{"compound": "Cd2SeTe", "space_group": "R3m", "method": "PBE", "volume per atom [Å^3/atom]": 33}
{"compound": "tetragonal BST50", "space_group": "P4/mmm", "system": "(100) in-plane biaxial strain of -2.4%", "method": "rigid-ion Morse (force field)", "volume per atom [Å^3/atom]": 12}
{"compound": "BiBPAs", "space_group": "R3m", "method": "PET-OMAD-S (machine-learned potential)", "volume per atom [Å^3/atom]": 21}
{"compound": "α-Sn", "space_group": "Fd-3m", "experiment": "volume 34.19 Å³/atom (diffraction)", "method": "MACE-MPA-0 (machine-learned potential)", "volume per atom [Å^3/atom]": 36}
{"compound": "monoclinic MoWS2Se2", "space_group": "Cm", "system": "(100) in-plane biaxial strain of +0.5%", "method": "PBE+D3(BJ)", "volume per atom [Å^3/atom]": 19}
{"compound": "tetragonal W2CaSrS6", "space_group": "P4/mmm", "method": "PBEsol", "volume per atom [Å^3/atom]": 21}
{"compound": "CrMoN2", "space_group": "Pmm2", "system": "-1% biaxial strain in the (001) plane", "method": "vdW-DF-cx", "volume per atom [Å^3/atom]": 9}
{"compound": "WMoO6", "space_group": "P21/c", "method": "PBEsol", "volume per atom [Å^3/atom]": 13}
{"compound": "rhombohedral Cu3InO2", "space_group": "R-3m", "system": "(0001) in-plane biaxial strain of +2.4%", "method": "PW91", "volume per atom [Å^3/atom]": 17}
{"compound": "Al2Se3", "space_group": "P61", "experiment": "Al2Se3 (Cc): volume 24.63 Å³/atom (diffraction)", "method": "PBEsol", "volume per atom [Å^3/atom]": 24}
{"compound": "monoclinic AlGa3O6", "space_group": "Cm", "system": "at p = 5 GPa", "method": "PBE", "volume per atom [Å^3/atom]": 10}
{"compound": "Ag10Cu2Sn3Sb", "space_group": "Pm", "system": "+0.8% uniaxial strain along [010]", "method": "r2SCAN", "volume per atom [Å^3/atom]": 18}
{"compound": "fluorite-type nickel disilicide", "experiment": "volume 13.17 Å³/atom (diffraction)", "method": "PBE", "volume per atom [Å^3/atom]": 13}
{"compound": "Sr2BiTaO6", "space_group": "P4/mmm", "method": "BLYP", "volume per atom [Å^3/atom]": 16}
{"compound": "tetragonal NbHfN2", "space_group": "P4/mmm", "method": "PBEsol", "volume per atom [Å^3/atom]": 11}
{"compound": "tetragonal Ni2CoFe3", "space_group": "P4/mmm", "system": "(001) in-plane biaxial strain of +2%", "method": "SevenNet-0 (machine-learned potential)", "volume per atom [Å^3/atom]": 11}